First-principles data

Q: What does r²SCAN give for Zr4TiO10 (Immm) (remark: doubtful)?
A: The directional harmonic mean hole mass ⟨1/mh*⟩⁻¹ is 0.707 m_0.

Q: What does PBEsol give for ferroelectric lithium tantalate (+2.4% biaxial strain in the (0001) plane) (remark: without LO-TO splitting)?
A: The highest Γ-point phonon frequency is 896 cm⁻¹.

Task: estimate the PET-OMat-S (machine-learned potential) result for Ti4TaC5 (R-3m) (remark: without LO-TO splitting).
Answer: highest Γ-point phonon frequency 696 cm⁻¹

Task: estimate the GFN1-xTB (tight binding) result for SnSi2 (I-4m2) (+1.6% biaxial strain in the (110) plane, other dimensions held).
Answer: E_strain 6.336 meV/atom and average in-plane stress (tensile positive) 2.434 GPa

Q: What does HSE06 give for ScTaCl8 (P2)?
A: The calculated minimum vertical band gap is 3.241 eV.

Q: What does PBEsol give for Ti2N2O (Cmc21) (-0.75% biaxial strain in the (010) plane)?
A: The atomic volume is 16 Å³/atom.

Q: What does r2SCAN+D3(BJ)-ATM give for rock salt sodium bromide?
A: The orientationally averaged electronic relative permittivity εr,∞ is 2.749, the mean long-wavelength refractive index is 1.658 and the birefringence Δn (ne − no) is 0.000.
Measurements on it find an electronic permittivity of 2.62 (NaCl structure, square of refractive index) and a refractive index of 1.609 (at 5000 nm).

Q: What does r²SCAN give for NaAuSe (P63/mmc)?
A: The atomic volume is 23 Å³/atom.

Task: estimate the MS2 result for SiGe (Pmna) (remark: without LO-TO splitting).
Answer: highest Γ-point phonon frequency 513 cm⁻¹
When Si0.5Ge0.5 (diamond-type random alloy, Fd-3m) is measured, the highest zone-centre phonon is 490 cm⁻¹ (film, 300 K, Raman scattering).

Task: estimate the PBEsol result for Mo7Ag (C2/m) (-1% biaxial strain in the (001) plane).
Answer: DOS near EF (about ±0.2 eV) 0.691 states/eV per atom, E_strain 4.177 meV/atom and average in-plane stress (tensile positive) -4.199 GPa

Q: What does rigid-ion Morse (force field) give for GeSiO4 (P-421m) (+2.4% biaxial strain in the (100) plane, other dimensions held)?
A: The E_strain is 22.03 meV/atom and the average in-plane stress (tensile positive) is 15.70 GPa.

Q: What does SCAN give for ScRh3B (Pm-3m)?
A: The atomic volume is 14 Å³/atom.
When it is measured, the volume is 13.56 Å³/atom (diffraction).